DFT results

minium (Pb3O4) (using the r²SCAN-relaxed structure) was studied in G0W0 and the Wannier-Mott model, for the lowest exciton, which may be dark or indirect (remark: with the binding by the Wannier–Mott model), where its computed optical band gap equals 2.36 eV. In experiments on it, the band gap is 2.25 eV (red lead). α-BaZn2As2 (using the r²SCAN-relaxed structure) was studied in G0W0 and the Wannier-Mott model, for the lowest exciton, which may be dark or indirect (remark: with the binding by the Wannier–Mott model), where its computed optical band gap equals 0.93 eV. Experiment gives BaZn2As2 (tetragonal ThCr2Si2-type (beta), I4/mmm) a band gap of 0.23 eV (ceramic, four-probe dc conductivity).